First-principles data

Compound, Method, V/N [Å^3/atom], experiment
NiAs-type PtSb, PET-OMAD-S (machine-learned potential), 20.6, volume 20.10 Å³/atom (diffraction)